Calculated properties

crystal & space group & case & experiment & method & result \\
\hline
α-beryllium hydride & Ibam & - & BeH2 (phase not stated): formation enthalpy -4.6 kcal/mol (298.15 K) & DFT (r2SCAN) & formation energy from the elements -0.1 eV atom⁻¹ \\
OsAsP & Pmn21 & - & - & DFT (r2SCAN) & atomic volume 16 Å³ per atom \\
Rb2LiMgCl5 & P4/mmm & - & - & hybrid DFT (HSE06) & computed minimum direct band gap 5.56 eV \\
Sr2FeRuO6 & P4/mbm & - & - & r2SCAN+U & largest local moment 3.83 Bohr magnetons; magnetization 0.00 T; absolute value of the spin polarization at E_F 0.0 %; energy of the lowest non-ferromagnetic order relative to the ferromagnetic state -27 meV per magnetic atom \\
LiGdMgSn & F-43m & - & - & DFT (r2SCAN) & G 15.1 GPa; modulus of elasticity in tension 40 GPa \\
TlLuZr3S8 & Cm & - & - & hybrid DFT (HSE06) & computed band gap 1.9 eV \\
BaFe2N2 & I4/mmm & - & - & DFT (r2SCAN) & largest local moment 2.61 Bohr magnetons; magnetization 0.00 T; absolute value of the spin polarization at E_F 0.0 %; energy of the lowest non-ferromagnetic order relative to the ferromagnetic state -389.9 meV per magnetic atom \\
Ag2CuMnO4 & P2/m & - & - & r2SCAN+U & largest local moment 2.69 Bohr magnetons; magnetization 0.24 T; energy of the lowest non-ferromagnetic order relative to the ferromagnetic state -48 meV per magnetic atom \\
BiAlBr6 & P-1 & - & - & hybrid DFT (HSE06) & computed band gap 3.6 eV \\
ordered PtI0.5Br1.5 & Cc & - & - & HSE06+D3 & formation energy from the elements -0.3 eV atom⁻¹ \\
K3BP2 & I4/mmm & - & K3BP2 (C2/c): volume 29.20 Å³/atom (diffraction) & r2SCAN+rVV10 & atomic volume 27 Å³ per atom \\
ScFeH7 & R3m & - & - & DFT (PBE) & computed minimum direct band gap 1.87 eV \\
silver tantalate (AgTaO3) & R3c & - & - & DFT (PBE) & computed band gap 2.1 eV \\
YIr5 & P6/mmm & - & - & DFT (r2SCAN) & theoretical density 16.91 g/cm^3; E_compound − E_competing phases 135 meV atom⁻¹; E_coh 6.92 eV atom⁻¹; N(E_F) 1.20 per eV per atom \\
quadruple perovskite CaCu3Fe4O12 & Im-3 & double counting: fixed, kelvin: 600 & - & PBEsol+DMFT at 600 K with a fixed double counting & proportion of states on the magnetic ions at the poorer edge of the DMFT band gap, defined as 0 if the gap is absent or set by a broad band 0.0 % \\
Gd4Ni3Os3Ga2 & C2/m & - & - & DFT (r2SCAN) & theoretical density 12.26 g/cm^3; E_compound − E_competing phases 70 meV atom⁻¹; E_coh 5.39 eV atom⁻¹; N(E_F) 0.59 per eV per atom \\
Li5SbS4 & P21/m & - & - & DFT (r2SCAN) & formation energy from the elements -1.2 eV atom⁻¹ \\
cesium chromium trichloride (CsCrCl3) & Cc & - & - & PBE, unrelaxed & mean altermagnetic splitting ⟨ΔE⟩ (GGA-PBE) 0.020 eV; PBE maximum altermagnetic splitting ΔE_max 0.17 eV; largest PBE site magnetic moment 3.37 Bohr magnetons \\
zinc tin antimonide (ZnSnSb2) & I-42d & - & density 5.752 g/cm³ (chalcopyrite, X-ray) & r2SCAN+rVV10 & theoretical density 5.72 g/cm^3; E_compound − E_competing phases -41 meV atom⁻¹; E_coh 2.77 eV atom⁻¹ \\
Tl2NiMn2O6 & R-3 & - & - & r2SCAN+rVV10 & formation energy from the elements -1.6 eV atom⁻¹ \\
Cu3MnO5 & P-1 & - & - & DFT (r2SCAN) & formation energy from the elements -1.0 eV atom⁻¹ \\
TlLaSe4 & P4/nbm & - & - & r2SCAN+rVV10 & theoretical density 6.44 g/cm^3; E_compound − E_competing phases 28 meV atom⁻¹; E_coh 4.02 eV atom⁻¹ \\
chromium oxyhydroxide (CrO(OH)) & P41 & - & - & r2SCAN+rVV10 & computed minimum direct band gap 1.88 eV \\
Rb2Tl8S5 & P1 & - & - & DFT (PBEsol) & computed minimum direct band gap 0.63 eV \\
distrontium germanide (Sr2Ge) & Fm-3m & - & Sr2Ge (Pnma): volume 33.67 Å³/atom (diffraction) & DFT (r2SCAN) & atomic volume 37 Å³ per atom \\
SrRuSi3 & I4mm & - & - & DFT (PBE) & atomic volume 18 Å³ per atom \\
Pb2MgF6 & I4/mmm & - & - & hybrid DFT (HSE06) & atomic volume 14 Å³ per atom \\
Li2PdI4 & I4/m & - & - & r2SCAN+rVV10 & computed band gap 1.4 eV \\
Tl3CrWCl9 & R3m & - & - & DFT (r2SCAN) & formation energy from the elements -1.2 eV atom⁻¹ \\
Ba2PdGe2O7 & C2/c & - & - & DFT (r2SCAN) & atomic volume 16 Å³ per atom \\
chlorate of potash (KClO3) & Pnma & - & KClO3 (P21/m): density 2320 kg/m³ (298 K) & DFT (PBEsol) & theoretical density 2.34 g/cm^3 \\
SrSi2 & P-3m1 & - & SrSi2 (cubic, P4332): density 3.35 g/cm³ & DFT (r2SCAN) & theoretical density 3.39 g/cm^3; E_compound − E_competing phases 6 meV atom⁻¹; E_coh 4.13 eV atom⁻¹; N(E_F) 0.17 per eV per atom \\